DFT (r2SCAN) predicts that Li2GeMoO6 [R-3] (at 2 GPa) has a lattice parameter along the a axis of 4.990 Å, a unit cell dimension c of 13.04 Å, a density ρ of 4.935 g/cm3, a mean nearest-neighbour (NN) spacing of 1.897 Å, a shortest Mo nearest-neighbour distance of 1.908 Å and a longest Mo–X distance (X = first-shell neighbor) of 1.908 Å.
DFT-PBE gives SiGe [Pm] (+1.6% uniaxial strain along [010]) a lattice parameter along the a axis of 6.511 Å, a b of 4.014 Å, a unit cell dimension c of 6.820 Å, a density ρ of 3.752 g/cm3, a mean nearest-neighbour (NN) spacing of 2.415 Å and a shortest Si nearest-neighbour distance of 2.392 Å.
DFT-PBE predicts that PtRuNi2Si4 [Pm] (-0.8% biaxial strain in the (001) plane) has a lattice parameter along the a axis of 5.409 Å, a b of 3.164 Å, a unit cell dimension c of 6.223 Å, a density ρ of 8.199 g/cm3, a mean nearest-neighbour (NN) spacing of 2.356 Å and a shortest Ni nearest-neighbour distance of 2.299 Å.
DFT-PBE predicts that ordered Sc0.75In0.25N [Cmmm, orthorhombic] has a lattice parameter along the a axis of 6.419 Å, a b of 9.165 Å, a unit cell dimension c of 3.233 Å, a density ρ of 5.338 g/cm3 and a mean nearest-neighbour (NN) spacing of 2.253 Å.
DFT-PBEsol predicts that PtAg2H2 [Immm, orthorhombic] (+1.5% [010] uniaxial strain) has a lattice parameter along the a axis of 2.872 Å, a b of 3.862 Å, a unit cell dimension c of 10.29 Å, a density ρ of 12.01 g/cm3, a mean nearest-neighbour (NN) spacing of 1.775 Å and a shortest Pt nearest-neighbour distance of 1.679 Å.
DFT-PBE gives TiSiO4 [I41md] (at 1.5 GPa) a lattice parameter along the a axis of 6.228 Å, a unit cell dimension c of 5.747 Å, a density ρ of 4.170 g/cm3, a mean nearest-neighbour (NN) spacing of 1.800 Å, a shortest O nearest-neighbour distance of 1.751 Å and a longest O–X distance (X = first-shell neighbor) of 1.979 Å.
When Ni2In3 (P-3m1) is measured, a = 4.39 Å (experimental value quoted from a crystallographic compilation). DFT-PBEsol predicts that Ni2In3 [P-3m1, trigonal] has a lattice parameter along the a axis of 4.351 Å, a unit cell dimension c of 5.287 Å, a density ρ of 8.847 g/cm3, a mean nearest-neighbour (NN) spacing of 2.618 Å, a shortest Ni nearest-neighbour distance of 2.617 Å and a longest Ni–X distance (X = first-shell neighbor) of 2.922 Å.
rev-vdW-DF2 gives Sn3Pb3C4Ge2 [P3m1] (at 3 GPa) a lattice parameter along the a axis of 3.844 Å, a unit cell dimension c of 19.55 Å, a density ρ of 7.771 g/cm3, a mean nearest-neighbour (NN) spacing of 2.285 Å, a shortest Ge nearest-neighbour distance of 2.539 Å and a longest Ge–X distance (X = first-shell neighbor) of 2.737 Å.
DFT-PBEsol gives Co2Cu2Al [Imm2] a lattice parameter along the a axis of 2.637 Å, a b of 3.305 Å, a unit cell dimension c of 13.01 Å, a density ρ of 7.967 g/cm3, a mean nearest-neighbour (NN) spacing of 2.458 Å and a shortest Co nearest-neighbour distance of 2.419 Å.
In experiments on unstrained ScAlO3 (perovskite, Pnma), the density is 4.28 g/cm³. DFT-PBEsol gives ScAlO3 [C2/m] (+1.6% biaxial strain in the (001) plane) a lattice parameter along the a axis of 12.80 Å, a b of 3.166 Å, a unit cell dimension c of 5.793 Å, a density ρ of 3.472 g/cm3, a mean nearest-neighbour (NN) spacing of 1.836 Å and a shortest Sc nearest-neighbour distance of 2.038 Å.
Experiment gives MoN (hexagonal) a density of 9.2 g/cm³ (298 K). DFT-PBE predicts that MoN [P63/mmc] has a lattice parameter along the a axis of 2.860 Å, a unit cell dimension c of 11.41 Å, a density ρ of 9.034 g/cm3, a mean nearest-neighbour (NN) spacing of 2.166 Å, a shortest N nearest-neighbour distance of 2.150 Å and a longest N–X distance (X = first-shell neighbor) of 2.215 Å.
DFT-PBEsol gives AlVN2H [P-6m2, hexagonal] ((0001) biaxial strain, ε = -1%) a lattice parameter along the a axis of 2.879 Å, a unit cell dimension c of 6.013 Å, a density ρ of 4.114 g/cm3, a mean nearest-neighbour (NN) spacing of 1.813 Å, a shortest V nearest-neighbour distance of 2.019 Å and a longest V–X distance (X = first-shell neighbor) of 2.019 Å.
PBE+D3(BJ) gives AlB7N8 [Amm2, orthorhombic] a lattice parameter along the a axis of 2.565 Å, a b of 13.21 Å, a unit cell dimension c of 9.044 Å, a density ρ of 2.327 g/cm3 and a mean nearest-neighbour (NN) spacing of 1.464 Å.
When NiAl (B2 (CsCl type), Pm-3m) at ambient pressure is measured, a = 2.887 Å (stoichiometric). When NiAl (B2, Pm-3m) at ambient pressure is measured, the density is 5.9 g/cm³. DFT-PBEsol gives B2 NiAl [Pm-3m] (at 4 GPa) a lattice parameter along the a axis of 2.842 Å, a density ρ of 6.200 g/cm3, a mean nearest-neighbour (NN) spacing of 2.461 Å, a shortest Ni nearest-neighbour distance of 2.461 Å, a longest Ni–X distance (X = first-shell neighbor) of 2.461 Å and a ΔV/V of -2.182 %.
DFT-PBEsol predicts that TaSbO5 [I4mm, tetragonal] (under an applied pressure of 9 GPa) has a lattice parameter along the a axis of 5.268 Å, a unit cell dimension c of 8.727 Å, a density ρ of 5.247 g/cm3, a mean nearest-neighbour (NN) spacing of 1.866 Å, a shortest O nearest-neighbour distance of 1.809 Å and a longest O–X distance (X = first-shell neighbor) of 1.897 Å.
In experiments on V2Co21B6 (Fm-3m), a = 10.486 Å (Cr23C6 type (tau)). DFT-PBE gives V2Co21B6 [Fm-3m] a lattice parameter along the a axis of 10.40 Å.
DFT (r2SCAN) predicts that TaNbAsP [Pmm2, orthorhombic] ((001) biaxial strain, ε = +1.5%) has a lattice parameter along the a axis of 3.435 Å, a b of 3.445 Å, a unit cell dimension c of 11.45 Å, a density ρ of 9.307 g/cm3, a mean nearest-neighbour (NN) spacing of 2.576 Å and a shortest As nearest-neighbour distance of 2.616 Å.
DFT (r2SCAN) predicts that ordered Si0.5Ge2.5N4 [Pm, monoclinic] ((001) biaxial strain, ε = +3%) has a lattice parameter along the a axis of 8.201 Å, a b of 3.145 Å, a unit cell dimension c of 7.896 Å, a density ρ of 4.795 g/cm3, a mean nearest-neighbour (NN) spacing of 1.821 Å and a shortest Si nearest-neighbour distance of 1.736 Å.
DFT-PBEsol predicts that Cs2LiGaH4F2 [C2/m] (-2% uniaxial strain along [001]) has a lattice parameter along the a axis of 10.63 Å, a b of 6.034 Å, a unit cell dimension c of 4.858 Å, a density ρ of 4.098 g/cm3, a mean nearest-neighbour (NN) spacing of 2.048 Å and a shortest H nearest-neighbour distance of 1.721 Å.
DFT-PBEsol predicts that ordered ZnS0.5Se0.5 [P3m1, trigonal] ((0001) biaxial strain, ε = +3%) has a lattice parameter along the a axis of 4.002 Å, a unit cell dimension c of 18.74 Å, a density ρ of 4.635 g/cm3, a mean nearest-neighbour (NN) spacing of 2.379 Å, a shortest Zn nearest-neighbour distance of 2.324 Å and a longest Zn–X distance (X = first-shell neighbor) of 2.454 Å.
PBE+U predicts that Gd3RuAu5 [R-3, rhombohedral] has a lattice parameter along the a axis of 8.532 Å and a unit cell dimension c of 18.56 Å.
PBE+D3(BJ) predicts that SnZnO2 [P4mm, tetragonal] has a lattice parameter along the a axis of 3.884 Å, a unit cell dimension c of 4.441 Å, a density ρ of 5.357 g/cm3 and a mean nearest-neighbour (NN) spacing of 2.073 Å.
DFT-PBEsol predicts that ScNbNi2 [Pm, monoclinic] (-1.2% [100] uniaxial strain) has a lattice parameter along the a axis of 2.954 Å, a b of 4.124 Å, a unit cell dimension c of 5.035 Å, a density ρ of 7.221 g/cm3, a mean nearest-neighbour (NN) spacing of 2.593 Å and a shortest Sc nearest-neighbour distance of 2.601 Å.
DFT (r2SCAN) predicts that HfTaTi2Si4 [Pmmm, orthorhombic] has a lattice parameter along the a axis of 3.644 Å, a b of 4.499 Å, a unit cell dimension c of 7.570 Å, a density ρ of 7.593 g/cm3 and a mean nearest-neighbour (NN) spacing of 2.614 Å.